magnesium tin nitride (MgSnN2) [P3m1] (+0.8% isotropic strain within the (11-20) plane) was studied in WC, where its volume equals 14.6 Å^3/atom.
TaTiW2 [P-3m1] (+1% [11-20] uniaxial strain) was studied in PET-OMAD-S (machine-learned potential), where its volume equals 16.2 Å^3/atom.
Al3B4N7 [Cm] was studied in r²SCAN+rVV10, where its min. N–1NN distance equals 1.418 Å and its maximum first-shell bond length around nitrogen equals 1.572 Å.
silicon dioxide (SiO2) [Pna2_1] (-1.5% [001] uniaxial strain) was studied in PBE, where its maximum first-shell bond length around silicon equals 1.627 Å and its mean transverse normal strain equals 0.055 %.
Within PBEsol, Cr3NiPb4 [P-3m1] is found to have a magnetization M of 1.16 Bohr magnetons per atom.
Within PBEsol, Cd13Fe [C2/m] (+1.5% [010] uniaxial strain) (remark: doubtful) is found to have a strain energy per atom of 0.376 meV atom⁻¹.
BePbS2 [P3m1] was studied in MACE-MPA-0 (machine-learned potential) (remark: doubtful: it relaxed to a cell whose proportions differ from the given one's by over 8%; without LO-TO splitting), where its maximum zone-center phonon frequency (no LO-TO splitting) equals 425 cm^-1.
Within PBEsol, K5LiSe3 [P-62m] is found to have an electron effective mass of 0.29 m_0.
Within PBEsol, BAlAsSb [Pmm2] (+1% uniaxial strain along [010]) is found to have a density of states within about 0.2 eV of the Fermi energy of 0.069 states/eV per atom, a strain energy per atom of 0.838 meV atom⁻¹ and a longitudinal stress in uniaxial tension (+) or compression (−) of 1.377 GPa.
ordered Hg0.5Cd0.5Se [P3m1] was studied in PBE0, where its calculated VBM–CBM gap equals 1.30 eV.
rutile molybdenum dioxide [P4_2/mnm] was studied in PBEsol, where its magnetization M equals 0.61 Bohr magnetons per atom.
Within PBEsol, Fe2La [Fd-3m] (opposite spins on successive (001) layers) is found to have a ρ of 8.702 g cm⁻³ and an average nearest-neighbor distance ⟨dNN⟩ of 2.671 Å.
MoN2V [P3m1] (-0.5% isotropic strain within the (0001) plane) was studied in PBEsol, where its unit-cell edge length a equals 2.768 Å, its lattice parameter c equals 10.94 Å, its ρ equals 8.007 g cm⁻³, its average nearest-neighbor distance ⟨dNN⟩ equals 2.084 Å, its min. V–1NN distance equals 2.052 Å and its maximum first-shell bond length around vanadium equals 2.078 Å.
Within PET-OMAD-S (machine-learned potential), Al2GaIn2P5 [Cm] is found to have a K0 of 74 GPa.
Within PBEsol, ordered PbSe0.6Te0.4 [C2/m] (+0.5% isotropic strain within the (001) plane) is found to have a calculated minimum vertical band gap of 0.390 eV.
Ba2Bi4MnRu [I-4m2] (+1.5% biaxial strain parallel to (001), zero out-of-plane strain) was studied in MACE-MPA-0 (machine-learned potential), where its strain energy per atom equals 3.571 meV atom⁻¹ and its direction-averaged in-plane stress σip (positive for tension) equals 1.150 GPa.
AgCs5Te3 [P-62m] was studied in PBEsol, where its calculated VBM–CBM gap equals 1.03 eV.
Within PBE, scheelite-type IKO4 is found to have a ρ of 3.425 g cm⁻³, a unit-cell edge length a of 5.864 Å, a lattice parameter c of 12.97 Å and an avg. NN distance at the K site (8 neighbors) of 2.893 Å. Experimentally, it has a density of 3.618 g/cm³ (tetragonal, 288 K) and a = 5.704, c = 12.478 Å (single crystal, 150 K, single-crystal X-ray diffraction).
Within LDA, AlLuMgO4 [I4mm] is found to have a calculated VBM–CBM gap of 1.72 eV.
Within PBE, Ti3FeAl2B [Fd-3m] is found to have a unit-cell edge length a of 11.61 Å.
PbZnS2 [R3m] was studied in HSE06@PBE, where its calculated minimum vertical band gap equals 2.335 eV.
Within GW (G0W0@PBEsol), copper scandium oxide (CuScO2) [P6_3/mmc] (in the CuInO2 lattice) is found to have a calculated minimum vertical band gap of 3.559 eV. Measurements on unstrained CuScO2 (3-layer polytype, R-3m) find an optical gap of 3.88 eV (powder, UV-vis absorption spectra).
h-boron nitride [P6_3/mmc] (-4.5% isotropic strain within the (0001) plane) was studied in rev-vdW-DF2, where its electron effective mass equals 0.53 m_0.
Within PBE, GaAlAsSb [R3m] (remark: without LO-TO splitting) is found to have a maximum zone-center phonon frequency (no LO-TO splitting) of 310 cm^-1.
Pb3Pd8Si [P-6m2] (P = 4 GPa) was studied in PET-MAD-S 1.6 (machine-learned potential), where its volume equals 16.8 Å^3/atom.
Within PET-OMat-S (machine-learned potential), HfZr2SiO8 [P-4m2] is found to have a volume of 11.0 Å^3/atom.
NbMoS2Se2 [P3m1] was studied in optB88-vdW, where its density of states within about 0.2 eV of the Fermi energy equals 0.489 states/eV per atom.
Li2NbO6Ta [C2] (uniaxially strained by +1% along [010], zero transverse strain) was studied in HSE06@PBE, where its calculated VBM–CBM gap equals 5.76 eV.
Within PBEsol, Ba2MoO6Zr [Fm-3m] is found to have a volume of 13.8 Å^3/atom.
Within PBE, GeMo2Si3Zr2 [Pm] is found to have a volume of 17.0 Å^3/atom.
cubic palladium diselenide (initially in the pyrite phase) was studied in r²SCAN+rVV10, where its volume equals 19.9 Å^3/atom. Experiment gives PdSe2 (Pbca) a volume of 21.20 Å³/atom (diffraction).
Hf2S8TiZr [I-42m] was studied in PBEsol, where its E_f equals -1.31 eV per atom.